Compound & Space group & Case & Theory & Remark & Highest phonon wavenumber at q = 0 (without LO–TO splitting) [cm-1] & experiment \\
\hline
Al4Se3S & P3m1 & (0001) in-plane biaxial strain of -0.5% & PET-OMAD-S+D3(BJ) (machine-learned potential) & without LO-TO splitting & 474 & - \\
WGeSi & Cm & - & SevenNet-l3i5 (machine-learned potential) & without LO-TO splitting & 438 & - \\
Al2YScO6 & I-42m & - & SevenNet-0+D3(BJ) (machine-learned potential) & without LO-TO splitting & 824 & - \\
Cs2TaBiS6 & Fm-3m & - & PET-OMAD-S (machine-learned potential) & without LO-TO splitting & 409 & - \\
Ga3InSe4 & P3m1 & - & PET-MAD-S 1.6+D3(BJ) (machine-learned potential) & without LO-TO splitting & 298 & - \\
Pb2HfTiO6 & Fm-3m & - & PBE+U & without LO-TO splitting & 796 & - \\
Ga2TeSe & P-6m2 & +2.4% biaxial strain in (0001), no Poisson relaxation & LDA & without LO-TO splitting & 290 & - \\
RuZrN2 & R-3m & - & BLYP & without LO-TO splitting & 547 & - \\
TiSSe & - & sheet & r2SCAN & without LO-TO splitting & 370 & - \\
NiCoRu & Cm & - & SevenNet-0 (machine-learned potential) & without LO-TO splitting & 289 & - \\
BAlSb2 & P-4m2 & +2.4% axial strain along [110] at fixed cross-section & MACE-MPA-0 (machine-learned potential) & without LO-TO splitting & 398 & - \\
ZnCdMgO3 & P3m1 & (11-20) in-plane biaxial strain of -2% & PBEsol & without LO-TO splitting & 541 & - \\
dicopper oxide & Pn-3m & (001) in-plane biaxial strain of +0.8% & rigid-ion Morse (force field) & without LO-TO splitting & 714 & unstrained Cu2O (cuprite, Pn-3m): highest zone-centre phonon = 605 cm⁻¹ (single crystal, infrared reflectance with Kramers-Kronig transformation) \\
Pb3S2Se & Immm & ε_[100] = -1.5%, uniaxial & PBEsol & without LO-TO splitting & 206 & - \\
molybdenum mononitride & P6_3mc & - & SevenNet-l3i5 (machine-learned potential) & without LO-TO splitting & 644 & - \\
B2 TiZn & Pm-3m & +1.6% biaxial strain in the (001) plane & WC & without LO-TO splitting & 235 & - \\
HfPbO2S & P4/mmm & external pressure of 6 GPa & PBE & without LO-TO splitting & 509 & - \\
NiCu2Al & F-43m & at 6 GPa & EAM (force field) & without LO-TO splitting & 307 & - \\
HfGeSi2O8 & C2/m & - & PET-MAD-S 1.6 (machine-learned potential) & without LO-TO splitting & 880 & - \\
beta-trisilicon tetranitride & - & ε_[1-100] = -3%, uniaxial & GFN1-xTB (tight binding) & without LO-TO splitting & 868 & unstrained Si3N4 (P63/m): highest zone-centre phonon = 1047 cm⁻¹ (Raman) \\
ZnCdO2 & R3m & (10-10) in-plane biaxial strain of -1.5% & PET-MAD-S 1.6 (machine-learned potential) & without LO-TO splitting & 556 & - \\
Zn2AgAu & Fm-3m & - & PBE & without LO-TO splitting & 171 & - \\
rhombohedral aluminium carbide & R-3m & - & PBEsol & without LO-TO splitting & 857 & highest zone-centre phonon = 864 cm⁻¹ (the highest of six Raman-active modes, at room temperature, by Raman spectroscopy, on a powder) \\
ZrGeN2 & P4/mmm & - & PBE & without LO-TO splitting & 419 & - \\